Computed values

r2SCAN predicts that La₄Co₂ZnCd₂ [No. 6] (+3% biaxial strain in the (001) plane) has a cell volume per atom of 25.5 A^3/atom.
PBEsol predicts that Co3Cu2Al [C2/m] has a cell volume per atom of 11.2 A^3/atom.
PET-OMat-S+D3(BJ) (machine-learned potential) predicts that RbLiSe [P4/nmm] (+2.4% uniaxial strain along [100]) has a cell volume per atom of 25.8 A^3/atom.
HSE06 predicts that Ag2YGaGeO6 [C2] (at 3 GPa) has a cell volume per atom of 13.8 A^3/atom.
r2SCAN predicts that CaIn₂Sb [No. 123] (at 3 GPa) has a cell volume per atom of 25.3 A^3/atom.
r2SCAN gives ordered Ta₁.₅Nb₀.₅WAg [No. 25] (at 6 GPa) a cell volume per atom of 16.8 A^3/atom.
PBEsol gives Cu₂ScIn₅P₄S₄ [No. 121] a cell volume per atom of 23.1 A^3/atom.
PBEsol gives Sb2CuCS2 [P3m1] a cell volume per atom of 18.3 A^3/atom.
MACE-MPA-0 (machine-learned potential) gives Fe₂NiPdTe₈ [No. 12] a cell volume per atom of 24.7 A^3/atom.
r2SCAN predicts that MgLa₃Ru [No. 221] (-0.5% biaxial strain in the (001) plane) has a cell volume per atom of 33.6 A^3/atom.
r2SCAN gives silicon (Si) [No. 12] (+1.2% biaxial strain in the (010) plane) a cell volume per atom of 21.3 A^3/atom. In the lab, unstrained Si (Fd-3m) shows a volume of 20.02 Å³/atom (diffraction).
vdW-DF-cx gives CsCl3 [R-3m] (remark: doubtful: it relaxed to a cell whose proportions differ from the given one's by over 8%) a cell volume per atom of 46.4 A^3/atom.
PBEsol gives CaFePdSi2 [I-4m2] a cell volume per atom of 15.8 A^3/atom.
AM05 predicts that KSrP [No. 129] has a cell volume per atom of 35.2 A^3/atom.
r2SCAN predicts that CuCo₄NiGa₂ [No. 166] has a cell volume per atom of 11.3 A^3/atom.
optB88-vdW gives BaSe₂Mo₂O₁₁ [No. 36] a cell volume per atom of 15.7 A^3/atom.